Calculated properties

| Crystal | Symmetry | Case | Method | Remark | Result | expt. |
|---|---|---|---|---|---|---|
| hexagonal Co4PdCu | P-6 | uniaxial strain ε = +0.8% along [11-20] | HSE | - | calculated band gap 0.00 eV | - |
| rhombohedral Pt2Se3 | R-3m | - | rVV10 | - | mean atomic volume 20.9 Å³ per atom | - |
| rhombohedral Ti2Ta5 | R-3m | - | MACE-MPA-0 (machine-learned potential) | - | bulk modulus K 155 GPa | - |
| cubic AuCu | Pm-3m | ε_biax = +2.4% in the (001) plane, all other strains zero | EAM (force field) | - | elastic strain energy 21.70 meV atom⁻¹; avg. in-plane stress (+ = tension) 9.120 GPa | - |
| rhombohedral ZnSiN2 | R3m | - | HSE | - | calculated band gap 1.98 eV | - |
| tetragonal B4P3As | I-42m | - | GFN1-xTB (tight binding) | - | calculated band gap 1.84 eV | - |
| tetragonal Cr10FeCo | I4/mmm | - | SevenNet-0 (machine-learned potential) | - | bulk modulus K 237 GPa | - |
| cubic La2MnAlSe6 | Fm-3m | - | r²SCAN | - | ρ 5.800 g/cc; nearest-neighbor distance averaged over all atoms 2.660 Å; cell parameter a 9.846 Å; ⟨d⟩ from the Mn site to its 6 NNs 2.471 Å | - |
| tetragonal VCu2Ge | I4/mmm | uniaxial strain ε = +2% along [110] | GGA-PBEsol | - | near-Fermi-level density of states (DOS, window half-width ≈ 0.2 eV) 0.834 states/eV per atom; ⟨v_F⟩ 3.320 10⁵ m/s; elastic strain energy 3.538 meV atom⁻¹; uniaxial stress (+ tensile, − compressive) 4.532 GPa | - |
| tetragonal Nb2VCr | P4/mmm | - | GGA-PBEsol | - | mean atomic volume 14.8 Å³ per atom | - |
| monoclinic YSeF | C2/m | - | SevenNet-0+D3(BJ) (machine-learned potential) | - | wavenumber of the lowest-lying optical phonon at the Brillouin zone centre (negative if imaginary) 69.17 cm⁻¹ | - |
| tetragonal CsCaP | P4/nmm | - | B3LYP | - | calculated minimum direct band gap 3.013 eV | - |
| tetragonal HfCu2Zn | P4/mmm | - | GGA-PBEsol | - | near-Fermi-level density of states (DOS, window half-width ≈ 0.2 eV) 0.650 states/eV per atom; ⟨v_F⟩ 5.052 10⁵ m/s; elastic constant C11 131.4 GPa; elastic constant C12 143.0 GPa; elastic constant C13 125.2 GPa; elastic constant C33 174.7 GPa | - |
| cubic TaAl3 | Fm-3m | - | HSE | - | mean atomic volume 16.3 Å³ per atom | TaAl3 (I4/mmm): volume = 15.75 Å³/atom (293 K, diffraction) |
| hexagonal Mg2ZnAl | P63/mmc | - | r²SCAN | - | heat of formation 0.04 eV/atom | - |
| Bi3SbO2S4 | Cm | at 1.5 GPa | LDA | - | orientationally averaged effective hole mass (harmonic average) 2.046 m_e | - |
| tetragonal Ba2TaO4 | I4/mmm | uniaxial strain ε = +1.6% along [001] | GGA-PBEsol | - | near-Fermi-level density of states (DOS, window half-width ≈ 0.2 eV) 0.318 states/eV per atom; elastic strain energy 2.172 meV atom⁻¹; uniaxial stress (+ tensile, − compressive) 2.485 GPa | - |
| PdAuGa2 | P4/mmm | - | r²SCAN+SOC | doubtful | ⟨v_F⟩ 9.839 10⁵ m/s | - |
| trigonal Se | P3221 | - | LDA | - | calculated band gap 0.36 eV | band gap = 1.8 eV (0 K) |
| tetragonal Mo5Si3 | I4/mcm | uniaxial strain ε = -0.75% along [110] | GGA-PBEsol | - | near-Fermi-level density of states (DOS, window half-width ≈ 0.4 eV) 0.653 states/eV per atom; elastic strain energy 1.000 meV atom⁻¹; uniaxial stress (+ tensile, − compressive) -2.894 GPa | - |
| tetragonal LiZrNiIn | P4/nmm | - | HSE | - | calculated band gap 0.00 eV | - |
| orthorhombic Rb3ReO4 | Imm2 | - | MACE-MPA-0+D3(BJ) (machine-learned potential) | doubtful: it relaxed to a cell whose proportions differ from the given one's by over 8% | mean atomic volume 22.2 Å³ per atom | - |
| rhombohedral Ti2Zn3Rh3 | R-3m | - | PET-OMat-S (machine-learned potential) | - | mean atomic volume 14.5 Å³ per atom | - |
| trigonal Ga2AlN3 | P3m1 | biaxially strained by -2% in the (0001) plane | evGW0@r²SCAN | - | calculated band gap 4.29 eV | Ga2AlN3 (alloy, P63mc): band gap = 4.09 eV (film, photoluminescence peak) |
| SiSn | I-4 | -0.8% biaxial strain in the (001) plane | r²SCAN | - | CBM effective mass 0.26 m_e | - |
| C2H6N4Se2 | P21/c | - | HSE06+D3 | - | calculated band gap 2.19 eV | - |
| Rb2CaMgSb2 | P-4m2 | +1% uniaxial strain along [001] | GGA-PBEsol | - | mean atomic volume 36.5 Å³ per atom | - |
| NiAs-type TiTe | - | at 3 GPa | GGA-PBEsol | - | mean atomic volume 19.8 Å³ per atom | TiTe (P63/mmc) at ambient pressure: volume = 20.34 Å³/atom (diffraction) |
| orthorhombic InAlSe3 | Cmc21 | biaxially strained by +1.5% in the (010) plane | r²SCAN+D3(BJ) | - | elastic strain energy 4.076 meV atom⁻¹; avg. in-plane stress (+ = tension) 1.695 GPa | - |
| monoclinic CrBr2 | C2/m | - | evGW0@r²SCAN | - | calculated band gap 3.80 eV | - |
| B2 FeSi | - | uniaxial strain ε = -1.5% along [001] | LDA | - | mean atomic volume 10.0 Å³ per atom | - |
| orthorhombic Cd4Hg2SeSTe4 | C222 | - | HSE | - | calculated band gap 0.76 eV | - |